crystal	symmetry	system	expt.	functional	remark	result
PdAu9Ag2	P4/mmm	neutral Ag vacancy, 24-atom cell	-	HSE	-	average DOS within approximately ±0.4 eV of the Fermi level 0.252 states/eV per atom
tetragonal HgPd5As	P4/mmm	neutral Hg-on-Pd antisite defect (Hg(Pd)) (11-fold site), 28-atom cell	-	GGA-PBEsol	-	average DOS within approximately ±0.4 eV of the Fermi level 0.311 states/eV per atom
hexagonal Ti2Ge	P-62m	(10-10)-oriented surface, 6.0 Å film	-	HSE	doubtful: it includes the strain energy of another functional's geometry	surface energy per unit area 2.43 J/m²
LaLuO3	P3m1	(11-20) surface, 5.6 Å film	LaLuO3 (Pnma): optical gap = 5.6 eV (at an unstated temperature, on a single crystal)	HSE06@PBE	-	computed electronic band gap 4.04 eV
orthorhombic AgYBaTe3	Cmcm	-	-	GGA-PBEsol	-	formation enthalpy -1.27 eV/atom
tetragonal AlCu5Co	I4mm	-	-	EAM (force field)	-	B0 104 GPa
tetragonal InPd9Mg2	P4/mmm	substitutional Ag impurity at the In site (Ag(In)), 1 in 4	-	rMS-RPBEl	-	average DOS within approximately ±0.4 eV of the Fermi level 0.839 states/eV per atom
Pt8Pd	I4/mmm	(110) surface, 17.6 Å film	-	HSEsol	doubtful: it includes the strain energy of another functional's geometry	surface energy per unit area 2.27 J/m²
orthorhombic Zn6MnMg	Amm2	(010)-oriented surface, 12.4 Å film	-	HSE	-	computed electronic band gap 0.00 eV
VMoS4	-	neutral S vacancy (Vac(S)) (next to 1 Mo and 2 V) in a sheet, 36-atom cell	-	LDA	-	average DOS within approximately ±0.4 eV of the Fermi level 0.416 states/eV per atom
rock salt hafnium(III) nitride	Fm-3m	-	-	r²SCAN+SOC	-	average DOS within approximately ±0.4 eV of the Fermi level 0.289 states/eV per atom
AgAl	P4/mmm	(110) surface, 10.1 Å film	-	r²SCAN	doubtful	average DOS within approximately ±0.2 eV of the Fermi level 0.361 states/eV per atom
Cs2RbMnO4	Imm2	(100) surface, 6.3 Å film	-	HSE	-	VBM depth below vacuum 4.12 eV
Cd3HgAs8	C222	-	-	r²SCAN	-	average distance d_avg from Hg to the 4 nearest atoms 2.736 Å
orthorhombic GaInSrS4	I222	-	-	GGA-PBEsol	-	volume per atom 24.0 Å3/atom
tetragonal V2S	P4/nmm	two-dimensional crystal, 3 layers	-	HSE06+D3(BJ)	-	electron work function 4.31 eV
D019 SnNi3	-	-	-	rev-vdW-DF2	-	average DOS within approximately ±0.4 eV of the Fermi level 0.827 states/eV per atom
rhombohedral ordered BaMgAgAl0.25Ga0.75	R3m	-	-	GGA-PBEsol	-	computed electronic band gap 0.00 eV
LiNbO3-type ZnSnO3	R3c	Be substituting for Zn, 1 in 8	-	r²SCAN	-	energy of substitution -1.61 eV
Mg2La3In	P4/mmm	(110) surface, 13.8 Å film	-	HSE	-	average DOS within approximately ±0.2 eV of the Fermi level 0.741 states/eV per atom
trigonal RhRb2F6	P-3m1	neutral Rb vacancy (V(Rb)), 27-atom cell	-	r²SCAN	-	mean outward NN displacement Δr around the defect 0.044 Å; maximum host-atom displacement 0.110 Å
triclinic Ga7N2P3As2	P1	substitutional O impurity at the N site (O(N)) (site 2 of 2), 1 in 4	-	HSE	-	energy of substitution -1.73 eV
orthorhombic AuKSe	Cmcm	(010)-oriented surface, 12.2 Å film	-	WC	-	surface energy per unit area 0.24 J/m²
monoclinic Ga2SeTe2	Cm	substitutional Hg impurity at the Ga site (Hg(Ga)) (next to 1 Se and 3 Te), 1 in 12	undoped Ga2SeTe2 (defect zincblende with ordered vacancy planes, F-43m): band gap = 1.22 eV (optical transmission and reflectance)	HSE	-	computed largest gap near EF 0.550 eV; computed energy separation between the highest filled and lowest empty states 0.000 eV